DFT results

crystal, symmetry, system, functional, remark, result, experiment
TiTaCN, R3m, at a pressure of 2 GPa, DFT (r2SCAN), -, cell volume per atom 10.4 Å³/atom, -
W4SSe7, Cm, uniaxial [100] strain of +3%, PBE+D3(BJ), -, computed smallest valence-to-conduction band gap at the same k-point 1.202 eV, -
fcc Fe, Fm-3m, -, DFT-PBE, not the ground state, DOS(EF) 1.400 states/eV per atom; Fermi-surface average of vF 3.849 10⁵ m/s; DOS spin polarization near EF 15.27 %; Voigt–Reuss–Hill shear modulus 141.9 GPa; E_Hill 348.8 GPa; elastic tensor component C11 341.4 GPa, "Young's modulus 120 GPa (austenite (fcc), 1185 K, dynamic technique), C11 154 GPa (fcc, 1428 K); Fe (Im-3m): shear modulus 82.19 GPa (single crystal, resonant ultrasound at room temperature)"
L11 NiCu, -, -, DFT-PBE, -, Fermi-surface average of vF 3.655 10⁵ m/s, -